| compound | space group | method | remark | result | experimental value |
|---|---|---|---|---|---|
| PbTe | P6_3/mmc | vdW-DF3-opt2 | - | volume 35 Å³ per atom | PbTe (Fm-3m): volume = 33.36 Å³/atom (120 K, diffraction) |
| ordered LiBeP0.5As0.5 | P4mm | WC | - | theoretical band gap 1.0 eV | - |
| Zr4AlSiN2 | P-6m2 | DFT-LDA | doubtful: it includes the strain energy of another functional's geometry | energy of formation -1.5 eV per atom | - |
| TiTa2V3C3 | P3m1 | GGA-PBEsol | without LO-TO splitting | top optical phonon 678 cm⁻¹ | - |
| Cu3Ge | I4/mmm | rVV10 | - | density of states within about 0.2 eV of the Fermi level 0.274 states/eV per atom; mean Fermi velocity 8.238 10⁵ m/s | - |
| HfRuSn | F-43m | PET-OMat-S (machine-learned potential) | - | longitudinal speed of sound in a polycrystal 3.719 km/s; transverse speed of sound in a polycrystal 1.113 km/s; elastic Debye temperature 136.2 K | - |
| ordered Cd0.8Zn0.2S0.8Te0.2 | I-4m2 | PET-MAD-S 1.6 (machine-learned potential) | - | shear modulus (Hill average) 17.70 GPa; Young's modulus (Hill average) 48.09 GPa; elastic constant C11 86.95 GPa; elastic constant C12 33.71 GPa; elastic constant C13 50.00 GPa; elastic constant C33 70.05 GPa | - |
| VFeCoSi | F-43m | AM05 | - | volume 11 Å³ per atom | - |
| Mg2BeBN3 | P6_3/mmc | mTASK | - | theoretical smallest direct gap 4.726 eV | - |
| ordered Sr0.25Ca0.75S | P4/mmm | r2SCAN meta-GGA | - | volume 24 Å³ per atom | - |
| ordered IrCo2Al0.5Ga2.5 | I4/mmm | GGA-PBEsol | - | volume 12 Å³ per atom | - |
| NiSiP | F-43m | r2SCAN meta-GGA | - | energy of formation -0.1 eV per atom | - |